1. CuAl2-type iron digermanide, under 3 GPa pressure: HSE06 (remark: doubtful) softest optical mode frequency at q = 0 (negative if unstable) 135.3 1/cm
2. BaSrI2Br2 (space group Pmn21): r2SCAN+D3(BJ) (remark: doubtful: it includes the strain energy of another functional's geometry) E_f -2.52 eV/atom
3. GaAl2BN4 (space group I-42m), -2% biaxial strain in the (001) plane: HSE06 calculated bandgap 4.51 eV
4. Pd6Au2Mg3Cd (space group I4mm): r²SCAN (remark: without LO-TO splitting) highest phonon wavenumber at q = 0 (without LO–TO splitting) 279 1/cm
5. Zr4Ta4SiGe3 (space group Amm2): MACE-MPA-0 (machine-learned potential) (remark: without LO-TO splitting) highest phonon wavenumber at q = 0 (without LO–TO splitting) 322 1/cm
6. BaSrAuP (space group F-43m): GGA-PBEsol direction-averaged hole mass m_h (harmonic mean) 0.222 m_e, modulus of rigidity (Hill average) 26.04 GPa, Hill Young's modulus E_H 65.96 GPa, C11 94.65 GPa, C12 23.28 GPa
7. ZrHf2Ru (space group P4mm): HSE06 calculated bandgap 0.00 eV
8. Sr3Sc2O6 (space group I4/mmm): SevenNet-0 (machine-learned potential) cell volume per atom 15.5 Å³/atom
9. LaYAuGe (space group Amm2), cell parameters taken from LaYRhGe: GGA-PBEsol (remark: doubtful) avg. NN distance r_NN 2.742 angstrom, mean distance between the gold site and the 3 closest atoms 2.715 angstrom
10. CuCdAlTe3 (space group Cm): r²SCAN mean distance between the tellurium site and the 4 closest atoms 2.691 angstrom
11. Mg2Nb2O7 (space group C2/m): r²SCAN conduction-band effective mass 2.01 m_e
12. Hf6N2O (space group P-31m), under 5 GPa pressure: r2SCAN+rVV10 D(E) averaged from about 0.2 eV below to about 0.2 eV above E_F 0.623 states/eV per atom
13. Ni2CuAl (space group Fm-3m): RPA@r2SCAN E_f -0.34 eV/atom; vs expt.: Ni2CuAl (alloy, Pm-3m): formation enthalpy -155.6 kJ/mol (high-temperature direct reaction calorimetry)
14. cadmium sulfide (CdS) (space group P63mc): r²SCAN cell volume per atom 25.4 Å³/atom; vs expt.: CdS (F-43m): volume 24.81 Å³/atom (diffraction)
15. ScInN2 (space group P3m1): LAK conduction-band effective mass 0.23 m_e
16. bromine (Br) (space group Fmmm), under 2 GPa pressure: rev-vdW-DF2 cell volume per atom 29.2 Å³/atom; vs expt.: Br (Cmce) at ambient pressure: volume 32.99 Å³/atom (170 K, diffraction)
17. SrSe4 (space group C2/c): GGA-PBEsol conduction-band effective mass 0.25 m_e
18. LiScAuGa (space group F-43m): GGA-PBEsol static dielectric constant ε_0 24.3
19. zinc metagermanate ilmenite, ε_biax = -1.2% in the (0001) plane: DSH calculated bandgap 5.96 eV
20. Ba3HfZrTiO9 (space group P3m1): r²SCAN cell volume per atom 14.0 Å³/atom
21. indium(I) tetrafluoroborate (InBF4) (space group I-42m): GGA-PBEsol C13 11.64 GPa, C33 37.99 GPa, C44 0.36 GPa, ν (Hill average) 0.423
22. SrCaSn (space group Pnma): CAM-B3LYP+SOC cell volume per atom 34.9 Å³/atom; vs expt.: volume 35.12 Å³/atom (diffraction)
23. Cd3BeN2O (space group P4/mmm): GGA-PBEsol softest optical mode frequency at q = 0 (negative if unstable) 62.96 1/cm
24. Cr2Ge2STe3 (space group R3m): GGA-PBEsol E_f -0.03 eV/atom
25. CdZn3S2Te2 (space group Pm): HSE06 E_f -0.71 eV/atom
26. TiAlC (space group P4/nmm): AM05 calculated bandgap 0.00 eV
27. Sr4TeSe3 (space group R-3m): r2SCAN+D4 E_f -2.28 eV/atom
28. BaAuSi3 (space group I4mm): MACE-MPA-0 (machine-learned potential) bulk modulus K 73 GPa
29. BaLi2HfSe3S (space group Cm): HSE06 calculated bandgap 3.21 eV
30. RbKCaSnO4 (space group P2/m), (001)-plane biaxial strain: +3%, cell clamped out of plane: r²SCAN softest optical mode frequency at q = 0 (negative if unstable) 64.89 1/cm, mean clamped-ion dielectric constant 3.441, n_avg (long-wavelength limit, mean over directions) 1.855
31. V2GaC (space group P63/mmc), +1.5% biaxial strain in the (0001) plane: r²SCAN D(E) averaged from about 0.2 eV below to about 0.2 eV above E_F 0.562 states/eV per atom, ΔE vs. the undeformed cell 5.172 meV per atom, average in-plane normal stress (+ tensile, − compressive) 4.723 GPa
32. CaCdAsH (space group P63mc), [11-20] axis strained by +1.5%, remaining dimensions unchanged: GGA-PBEsol (remark: without LO-TO splitting) highest phonon wavenumber at q = 0 (without LO–TO splitting) 1321 1/cm